DFT results

Task: estimate the r²SCAN result for BiHg2Zr4N3 (P-3m1).
Answer: atomic volume 17.0 Å³/atom

Q: What does r²SCAN give for a neutral O monovacancy (V(O)) in Ca2TiSnO6 (P2_1/c)?
A: The change in total cell magnetization due to one vacancy is 0.00 μB.

Q: What does VASP (mBJ) give for In4As3Sb with −2% applied strain?
A: The radiative recombination coefficient B is 0.160 10⁻¹⁰ cm³/s, the log10(direct Auger coefficient Cn) is -25.78 cm⁶/s and the min(EX, EL) − EΓ is 0.783 eV.

Q: What does GGA-PBE give for the (1 1 0) L12 PaIr3 surface?
A: The work function is 4.06 eV.

Q: What does GGA-PBE give for Cs2Cu5Au12 (R-3m)?
A: The ΔHf is -0.03 eV/atom.

Q: What does HSE give for LiGaSnO4 (P4_122)?
A: The theoretical minimum direct energy gap is 4.19 eV.

Task: estimate the r2SCAN+rVV10 result for the (01-12) PbCdBr3 surface (R-3).
Answer: ionization potential 5.65 eV

Task: estimate the GGA-PBE result for Cu Σ5(210) with B and Y.
Answer: work of separation W_sep 2.57 J/m^2, solute segregation energy -1.72 eV per solute, energy of segregation of the least tightly bound solute -1.61 eV and grain boundary expansion 1.14 angstrom

Q: What does r²SCAN give for alpha-quartz SiO2 (P3_221)?
A: The magnetic moment is 0.00 Bohr magnetons per atom.

Task: estimate the r²SCAN result for Sc3Mg2Hf2Al13 (P4/mmm).
Answer: ρ 4.24 g/cm³, ΔE vs. competing phases 32 meV per atom, crystal binding energy relative to isolated atoms 4.16 eV/atom and DOS at the Fermi level 0.30 per eV per atom

Q: What does DD-RSH-CAM with spin-orbit coupling give for BaHF (Pnma)?
A: The offset of the lowest direct gap above the band gap calculated with DD-RSH-CAM is 0.23 eV.

Task: estimate the r²SCAN result for HfOsP (P-62m).
Answer: ΔHf -0.95 eV/atom

Task: estimate the GGA-PBE result for the (0001) BaLu9 surface (P-6m2) (alt. termination).
Answer: surface energy σ 0.67 J/m^2

Q: What does r2SCAN+U ΔSCF, scaled to measurement give for RbKSiF6 (F-43m)?
A: The estimated position of the lowest-energy 4f–5d absorption of divalent europium is 3.86 eV.

Q: What does r²SCAN give for Ba2Sc2O5 (Ima2)?
A: The atomic volume is 16.3 Å³/atom.

Task: estimate the VASP (PBE, initial state) result for a surface with H3CO–Si(O)–O–Si–H dimers at a strain of +1%.
Answer: ΔEB(O 1s) -0.29 eV, ΔBE(Si 2p, left atom) 0.85 eV and right-atom Si 2p BE shift 0.42 eV

Task: estimate the HSE result for Ruddlesden–Popper NaYTiO4 (P-42_1m).
Answer: theoretical minimum direct energy gap 4.29 eV

Task: estimate the DFT code (PBEsol) result for boron-doped silicon (1×10¹⁸ cm⁻³) topped by 20 nm doped with phosphorus to 1×10²⁰ cm⁻³, after a drive-in of 0.1 s at 1250 °C.
Answer: Rs 470 Ω/sq and active dopant concentration at the surface 8.78 10¹⁹ cm⁻³

Task: estimate the VASP (PBE) result for Ge in Si(001) at −3% strain under Sb at Δμ = −0.06 eV.
Answer: γ 0.397 J/m^2, clearing potential Δμ_clear -0.811 eV, distance to the nearest phase transition 0.75 eV and E_seg -0.104 eV

Q: What does r²SCAN give for BeZrN2 (P3m1)?
A: The ΔHf is -1.37 eV/atom.

Q: What does r2SCAN+rVV10 give for YCu2 (Imma)?
A: The atomic volume is 17.4 Å³/atom.
In the lab, it shows a volume of 18.07 Å³/atom (diffraction).

Q: What does r²SCAN give for CaSiN2 (Pna2_1)?
A: The ρ is 3.22 g/cm³ and the crystal binding energy relative to isolated atoms is 5.51 eV/atom.

Q: What does VASP (mBJ) give for AlGa3Sb4 with +1.8% applied strain?
A: The log10(direct Auger coefficient Cn) is -28.88 cm⁶/s and the min(EX, EL) − EΓ is 0.0515 eV.

Task: estimate the GGA-PBE result for the (110) surface of B2 YIn (Pm-3m).
Answer: work function 3.64 eV

Task: estimate the HSE result for Al2TeO6 (Fddd).
Answer: theoretical minimum direct energy gap 4.65 eV

Q: What does learned potential, on a structure that it relaxed and DFT didn't give for the (0 1 0) YNiGa2 surface (Cmcm)?
A: The ΔE_ads of N* (MLFF energy, MLFF-optimised geometry) is -0.84 eV.

Q: What does r2SCAN+rVV10 give for LaSbS (I4/mmm)?
A: The ΔHf is -1.84 eV/atom.

Q: What does r²SCAN give for Ce2N2BrCl (P4mm) (face: (0 0 1))?
A: The largest {hkl} Wulff area fraction is 83 %, the flatness of the crystal's equilibrium form is 11.17, the Wulff shape elongation is 1 and the {001} Wulff area fraction is 83 %.

Task: estimate the r²SCAN result for YIr2B2C (I4/mmm).
Answer: magnetic moment 0.00 Bohr magnetons per atom

Task: estimate the r²SCAN result for Ra2BaTiO5 (I4/mcm).
Answer: ΔHf -3.07 eV/atom

Task: estimate the r²SCAN result for Nd2RhSn6 (I4mm).
Answer: ρ 7.93 g/cm³, ΔE vs. competing phases 57 meV per atom and DOS at the Fermi level 0.33 per eV per atom

Task: estimate the r²SCAN result for Cs2Th(AsO4)2 (I41/amd).
Answer: atomic volume 19.4 Å³/atom
Experiment gives Cs2Th(AsO4)2 (I41/amd) a volume of 19.19 Å³/atom (293 K, diffraction).